DFT results

According to PBEsol, BiMgK (P4/nmm, #129) has a volume per atom of 33.0 Å³/atom. When ZnIr2B2 (I4/mmm) is measured, the volume is 11.08 Å³/atom (diffraction). At the PBEsol level, ZnIr2B2 (I4/mmm, #139) shows a volume per atom of 11.0 Å³/atom. At the CHGNet 0.3.0 (machine-learned potential) level, Mo2W (Fmmm, #69) shows a volume per atom of 16.1 Å³/atom. Experimentally, MoNi4 (I4/m) has a volume of 11.66 Å³/atom (diffraction). At the PBE level, MoNi4 (I4/m) shows a volume per atom of 11.7 Å³/atom. As measured, PtSe2 (P-3m1) has a volume of 20.18 Å³/atom (diffraction). According to rVV10, sudovikovite (platinum diselenide) has a volume per atom of 21.9 Å³/atom. According to SevenNet-l3i5 (machine-learned potential), LiBiO3 (R-3) has a volume per atom of 13.1 Å³/atom. At the PBEsol level, ordered InAs0.5Sb0.5 (Cm, #8) shows a volume per atom of 24.7 Å³/atom. At the MACE-MPA-0+D3(BJ) (machine-learned potential) level, GaIn2As3 (I-4m2, #119) shows a volume per atom of 26.8 Å³/atom.